DFT results

Formula; Symmetry; System; experimental value; Method; Remark; Result
tetragonal LiAlO₂; No. 122; -; LiAlO2 (P41212): volume 10.43 Å³/atom (345 K, diffraction); r²SCAN; -; volume 10.1 Å³ per atom
La2RhSi; Amm2; -; -; r²SCAN; -; calculated band gap 0.00 eV
orthorhombic TiNbPd₈; No. 38; -; -; r²SCAN; -; formation energy -0.47 eV per atom
monoclinic CdTa(BF₄)F₆; No. 14; -; -; r²SCAN; -; "density 4.80 g/cm³; energy above competing phases -8 meV/atom; cohesive energy 5.01 eV/atom"
CuGaSe₂ doped to 10^19.23 cm⁻³ with beryllium and prepared at a growth temperature of 490 °C, a copper share of 1 and an anion share of 1; -; -; -; HSE with 33% exact exchange; in holes, at the solubility limit; log10 of the doping limit per cm³ 19.52
tetragonal ThW₂Si₂C; No. 123; -; -; r²SCAN; -; magnetic moment 0.00 μB per atom
cubic TaON; No. 198; -; -; r²SCAN; -; "density 10.64 g/cm³; energy above competing phases 301 meV/atom; cohesive energy 7.07 eV/atom"
In2O3: In2O3 with 1 Al, 1 N and 2 H added, and 1 In removed, in charge state −1, structure 1d5917; -; -; -; our DFT code (PBEsol); -; energy from the start -3.77 eV
tetragonal KNa₂BN₂; No. 139; -; -; r²SCAN; -; formation energy -0.66 eV per atom
trigonal LuAgTe₂; No. 156; -; -; r²SCAN; -; volume 31.1 Å³ per atom
monoclinic BaBeSe₂; No. 15; (010) surface plane; -; r²SCAN+rVV10; -; ionization energy 4.15 eV
antiperovskite Ni₃CdN; -; -; -; r²SCAN+rVV10; -; magnetic moment 0.00 μB per atom
orthorhombic Fe₃CdAlB₃; No. 63; -; -; r²SCAN; -; "density 6.64 g/cm³; energy above competing phases 92 meV/atom; cohesive energy 4.82 eV/atom; states at Fermi level 0.41 per eV per atom"
magnesium-doped GaP with a dopant concentration of 10^18.5 cm⁻³, grown at 800 °C with anion share 1 and a hydrogen partial pressure of 10^0 bar; -; -; -; VASP (PBEsol); -; "log10 of the holes per cm³ 18.41; acceptor level 0.0392 eV; log10 of the solubility per cm³ 17.59; supersaturation 0.305 eV"
orthorhombic PdInCl₇; No. 21; (001) surface plane; -; r²SCAN+rVV10; -; surface energy 0.11 J/m²
monoclinic ScZrNi₂Pb₂; No. 11; -; -; r²SCAN; -; "density 9.83 g/cm³; energy above competing phases 142 meV/atom; cohesive energy 4.44 eV/atom; states at Fermi level 0.42 per eV per atom"
trigonal NaLiMoO₄; No. 159; -; -; r²SCAN; -; calculated band gap 4.74 eV
tetragonal ZnSbO₂Br; No. 99; orbitals: Br O Sb Zn; -; r²SCAN+D4; -; "share of Br s in the states at a free layer's Fermi level 0.0 %; share of Br p in the states at a free layer's Fermi level 83 %; share of O s in the states at a free layer's Fermi level 2 %; share of O p in the states at a free layer's Fermi level 1 %; share of Sb s in the states at a free layer's Fermi level 2 %; share of Sb p in the states at a free layer's Fermi level 10 %"
tetragonal Cu₂Sb; No. 129; (001) surface plane; -; PBE; -; work function 4.43 eV
Sr4MgRe2O12; P-1; -; -; r²SCAN; -; formation energy -2.62 eV per atom
zinc-doped GaAs with a dopant concentration of 10^16.4 cm⁻³, annealed at 400 °C after growth at 675 °C, an anion share of 1 and a hydrogen partial pressure of 10^−1 bar; -; -; -; VASP (PBEsol with hybrid band edges); -; "log10 of the holes per cm³ 16.04; log10 of the solubility per cm³ 19.69; supersaturation -1.23 eV"
orthorhombic ZnBeS₂; No. 26; -; -; r²SCAN; -; "density 3.41 g/cm³; energy above competing phases 26 meV/atom; cohesive energy 3.87 eV/atom"
tetragonal BaLu₄Rh₅; No. 123; -; -; PBE; -; volume 20.3 Å³ per atom
Pb2MgWO6; Fm-3m; -; -; r²SCAN+rVV10, averaged at 300 K; -; mean hole mass 0.52 mₑ